Simulation summary

With MEAM (force field), we obtain for L12 FePt3 (-1.6% biaxial strain in the (001) plane) (remark: not the ground state) a volume per atom of 14.1 A^3/atom. Experiment gives unstrained FePt3 (Pm-3m) a volume of 14.42 Å³/atom (diffraction).
Calculations on Ca2Au5Al2 in P4/mmm with PBEsol+SOC (remark: doubtful) yield an electronic DOS in a window of about ±0.2 eV centered on the Fermi energy of 0.405 states/eV per atom.
With PBEsol, we obtain for TaRu2P2 in P-3m1 (remark: without LO-TO splitting) a highest-frequency Γ mode without LO–TO splitting of 437 cm-1.
Calculations on Sn2BiNbO6 in R3 with HSE06 yield a CBM effective mass of 1.05 m₀.
With PET-OMat-S (machine-learned potential), we obtain for IrAg2Cu2Al5 in Cm a lowest zone-centre optic mode frequency (negative when imaginary) of 67.20 cm-1.
Calculations on Cd8SeTe7 in R3m with r2SCAN yield a volume per atom of 34.4 A^3/atom.
With HSE06, we obtain for Ga4Al3InAs6Bi2 in Cm a calculated E_g^dir of 0.500 eV.
With PBEsol, we obtain for Sn3Ge2Si in P3m1 (+0.75% biaxial strain in the (0001) plane) a volume per atom of 28.4 A^3/atom.